Calculated properties

C1 Ge1 Pb1 Si1 [P3m1] was studied in DFT-LDA, where its bulk modulus equals 92 GPa.
Within DFT (PBEsol), the (010) facet of Ca1 F4 Mg1 [Cmmm] (film 3.6 angstroms in thickness) is found to have a valence band maximum below the vacuum level of 6.8 eV.
Neutral lutetium on the ruthenium site in Lu1 Ru2 Si2 [I4/mmm] (25-atom host supercell, chemical potentials taken from the elemental phases) was studied in DFT (PBEsol) (remark: doubtful: it includes the strain energy of another functional's geometry), where its formation energy equals 2.2 eV.
The (11-20) facet of Cd1 Pb1 [P-6m2] (film 6.8 angstroms in thickness) was studied in WC (remark: doubtful: it includes the strain energy of another functional's geometry), where its surface formation energy equals 0.3 J m-2.
Within DFT (PBEsol), a neutral vacant gallium site in ordered Ga0.5Al1.5O3 [R3] (40-atom simulation cell) is found to have a net μ_spin per cell of 3 μB and a maximum spin magnetic moment on a single atom of 0.388 μB.
The (11-20) surface of HfZr3 [P-6m2] (6.4 Å film) was studied in r2SCAN meta-GGA, where its average DOS within approximately ±0.2 eV of the Fermi level equals 1.330 states/eV per atom.
A two-dimensional crystal of Bi2 Ge1 Te4 [R-3m] (N = 2 layers) was studied in rev-vdW-DF2, where its valence band maximum below the vacuum level equals 5.0 eV.
ordered W0.5Mo0.5Te2 [Pm] was studied in DFT (PBE), where its average DOS within approximately ±0.4 eV of the Fermi level equals 0.333 states/eV per atom.
A tin-on-arsenic substitution (next to 3 B and 1 Ga) in As3 B1 Ga1 In1 [P3m1] (site fraction 1/12) was studied in DFT (PBEsol), where its average DOS within approximately ±0.4 eV of the Fermi level equals 0.119 states/eV per atom.
Within PBE+D3(BJ), a sheet of BiInSb4Te9 [Cm] (1 layer) (remark: doubtful) is found to have a valence band maximum below the vacuum level of 5.0 eV.
Within DFT (PBE), a sheet of Mo3Se2S4 is found to have an electron affinity χ of 4.1 eV.
Within DFT (PBE), the (11-20) facet of hexagonal zinc sulfide (film 7.6 angstroms in thickness) is found to have a valence band maximum below the vacuum level of 6.2 eV. When ZnS (phase not stated) is measured, the ionisation energy is 7.5 eV (photothreshold).
The (001) facet of B20 RuGe [P2_13] (film 7.2 angstroms in thickness) was studied in DFT (PBEsol), where its surface formation energy equals 1.9 J m-2.
The (11-20) surface of Ga2AlN3 [P3m1] (6.3 Å film) was studied in DFT (PBEsol), where its valence band maximum below the vacuum level equals 5.8 eV.
Within DFT (PBE), the (110) facet of Heusler Ni2MnIn (film 6.4 angstroms in thickness) (remark: doubtful: the result may have an error that comes from the set-up or the analysis) is found to have a maximum spin magnetic moment on a single atom of 3.712 μB.
Within DFT (PBE), a neutral Pb-on-I antisite (4-fold site) in Li4PbSe2I2 [P4/mmm] (36-atom cell) (remark: doubtful) is found to have a theoretical largest energy gap near the Fermi level of 0.402 eV.
A carbon-on-nitrogen substitution (site 2 of 2) in boron nitride (BN) [P-6m2] (12.5% C-doped) was studied in r2SCAN meta-GGA, where its net μ_spin per cell equals 1 μB and its maximum spin magnetic moment on a single atom equals 0.313 μB.
Within PET-OMAD-S (machine-learned potential), the (100) facet of N2 Ti1 V1 W2 [Imm2] (film 8.4 angstroms in thickness) is found to have a surface formation energy of 1.9 J m-2.
Within DFT (PBE), a niobium-on-titanium substitution (site 3 of 4) in C2 Si1 Ti1 [P3m1] (site fraction 1/12) is found to have a theoretical largest energy gap near the Fermi level of 0.521 eV and a theoretical electronic gap between occupied and empty levels of 0.000 eV.
Within PET-OMat-S (machine-learned potential), Co3 Fe1 Si4 [R3] is found to have an atomic volume of 11 Å³ per atom.
A manganese-on-hafnium substitution in C1 Hf1 Mo1 [P3m1] (site fraction 1/9) was studied in DFT (PBE), where its ΔE_sub equals 1.5 eV.
Within r2SCAN meta-GGA, Nb1 Si4 Ti1 [Amm2] is found to have an average DOS within approximately ±0.4 eV of the Fermi level of 0.377 states/eV per atom.
Ta2PdS6 [C2/m] was studied in PBE+D3(BJ), where its atomic volume equals 19 Å³ per atom. In the lab, Ta2PdS6 (C2/m) shows a volume of 19.25 Å³/atom (diffraction).
ε-FeSi-type nickel monosilicide was studied in PW91, where its average DOS within approximately ±0.4 eV of the Fermi level equals 0.379 states/eV per atom.
Within DFT-LDA, Li2 Nb1 O6 Ta1 [R3] is found to have a theoretical largest energy gap near the Fermi level of 3.986 eV and a theoretical electronic gap between occupied and empty levels of 3.986 eV.
Within PBE+D3(BJ), S1 Se1 Te1 Zn3 [Cm] (remark: doubtful: it includes the strain energy of another functional's geometry) is found to have a ΔH_f of -0.6 eV atom⁻¹.
A neutral vacant nitrogen site in alpha-zirconium nitride bromide (24-atom host supercell, chemical potentials taken from the elemental phases) was studied in PET-OMat-S+D3(BJ) (machine-learned potential), where its formation energy equals 3.6 eV.
The (11-20) surface of NbVN2 [P3m1] (4.6 Å film) was studied in DFT (PBEsol), where its average DOS within approximately ±0.2 eV of the Fermi level equals 0.503 states/eV per atom.
Br3 Cl3 Cs2 Pb2 [Pmmm] was studied in MACE-MPA-0 (machine-learned potential), where its ΔH_f equals -1.6 eV atom⁻¹.
A neutral vacant tellurium site (next to 2 Hg and 2 Zn) in Hg1 Se2 Te2 Zn3 [Pmm2] (32-atom host supercell, chemical potentials taken from the elemental phases) was studied in SCAN (remark: doubtful: it includes the strain energy of another functional's geometry), where its formation energy equals 1.3 eV.
Within DFT (PBEsol), platinum (Pt) [Fm-3m] is found to have an average DOS within approximately ±0.2 eV of the Fermi level of 1.705 states/eV per atom and an average v_F of 4.520 10⁵ m/s.
An aluminum-on-tin substitution in Ag2 In1 Sn1 [P4/mmm] (12.5% Al-doped) was studied in DFT (PBEsol), where its average DOS within approximately ±0.4 eV of the Fermi level equals 0.328 states/eV per atom.